Simulation summary

Task: estimate the hybrid DFT (HSE06) result for Ca2CrTaO6 (P21/m).
Answer: sizes of the largest moments within atomic spheres (Cr) 2.44 μB

Q: What does hybrid DFT (HSE06) give for MnIO2 (R-3m)?
A: The sizes of the largest moments within atomic spheres (Mn) is 4.15 μB.

Task: estimate the hybrid DFT (HSE06) result for TcCoF₆ (R3̄).
Answer: sizes of the largest moments within atomic spheres (Co) 2.65 μB and sizes of the largest moments within atomic spheres (Tc) 1.77 μB

Q: What does hybrid DFT (HSE06) give for MgCr2O4 (Cmcm)?
A: The sizes of the largest moments within atomic spheres (Cr) is 2.41 μB.
Experimentally, MgCr2O4 (I41/amd) has an ordered moment of 1.63 μB (for Cr, neutron powder diffraction).

Task: estimate the hybrid DFT (HSE06) result for RbMnHP3O10 (C2/c).
Answer: sizes of the largest moments within atomic spheres (Mn) 3.35 μB

Q: What does hybrid DFT (HSE06) give for CuTlAsCl₆ (C2)?
A: The sizes of the largest moments within atomic spheres (Cu) is 0.64 μB.

Q: What does hybrid DFT (HSE06) give for barium manganese niobate (Ba₃MnNb₂O₉) (P3̄m1)?
A: The sizes of the largest moments within atomic spheres (Mn) is 4.24 μB.
In experiments on Ba3MnNb2O9 (P-3m1), the ordered moment is 4.91 μB (for Mn, 1.5 K, neutron powder diffraction).

Q: What does hybrid DFT (HSE06) give for Bi₁₆O₂₅ (I4̄2m)?
A: The sizes of the largest moments within atomic spheres (O) is 0.61 μB.